First-principles data

r2SCAN+U+rVV10 gives titanium(III) oxide chloride (TiOCl) (#59) an atomic volume of 17.1 Å^3/atom. When TiOCl (Pmmn) is measured, the volume is 17.06 Å³/atom (diffraction). r2SCAN+rVV10 gives Rb2PdI3Cl (Amm2, orthorhombic) an atomic volume of 39.8 Å^3/atom. r²SCAN predicts that lithium manganese dioxide (LiMnO$_{2}$) (#5) has an atomic volume of 8.9 Å^3/atom. When LiMnO2 (Pmmn) is measured, the volume is 9.26 Å³/atom (diffraction). r²SCAN predicts that La$_{3}$CrN$_{3}$ (#176) has an atomic volume of 18.4 Å^3/atom. r²SCAN gives BaZn2F6 (P63/mcm) an atomic volume of 15.4 Å^3/atom. r2SCAN+rVV10 predicts that Ta$_{3}$SI$_{7}$ (#164) has an atomic volume of 30.7 Å^3/atom. r²SCAN gives Mo$_{2}$H (#164) an atomic volume of 11.2 Å^3/atom. r2SCAN+rVV10 predicts that BaTeF6 (R-3m) has an atomic volume of 15.7 Å^3/atom. When BaTeF6 (Fdd2) is measured, the volume is 16.11 Å³/atom (diffraction). r²SCAN predicts that Mo$_{2}$Mn$_{4}$InAl (#166) has an atomic volume of 15.3 Å^3/atom. r2SCAN+rVV10 predicts that praseodymium tribromide (PrBr$_{3}$) (#176) has an atomic volume of 30.3 Å^3/atom. Experimentally, PrBr3 (P63/m) has a volume of 29.59 Å³/atom (diffraction). r2SCAN+U predicts that CaNiO3 (Pnma) has an atomic volume of 10.3 Å^3/atom. r²SCAN gives Fe$_{2}$RuSi (#216) an atomic volume of 12.0 Å^3/atom. r²SCAN predicts that Mg$_{2}$Co$_{3}$O$_{6}$ (#12) has an atomic volume of 9.3 Å^3/atom. HSE06 predicts that Tl$_{2}$SnF$_{6}$ (#164) has an atomic volume of 18.1 Å^3/atom. PBE gives YAuZn (#194) an atomic volume of 20.9 Å^3/atom. PBE gives rubidium auride (RbAu) (#223) an atomic volume of 76.5 Å^3/atom. In experiments on RbAu (Pm-3m), the volume is 34.64 Å³/atom (diffraction). r2SCAN+U gives CoFeVO$_{5}$ (#12) an atomic volume of 13.1 Å^3/atom. r2SCAN+rVV10 gives TaTeCl (#157) an atomic volume of 25.4 Å^3/atom. r²SCAN gives HfRu3B (Pm-3m) an atomic volume of 13.7 Å^3/atom. HSE06 gives CaCO3 (R32) an atomic volume of 12.6 Å^3/atom. Experimentally, CaCO3 (R-3c) has a volume of 12.25 Å³/atom (295 K, diffraction). PBE predicts that Li2TiS3 (C2/m) has an atomic volume of 16.5 Å^3/atom. r²SCAN predicts that MgMnH$_{3}$ (#221) has an atomic volume of 7.2 Å^3/atom. PBE gives Ca$_{3}$Pr$_{6}$Cu$_{2}$Bi$_{9}$ (#147) an atomic volume of 32.7 Å^3/atom. r2SCAN+rVV10 predicts that Ti$_{3}$Ta$_{2}$Tc$_{3}$ (#99) has an atomic volume of 15.6 Å^3/atom.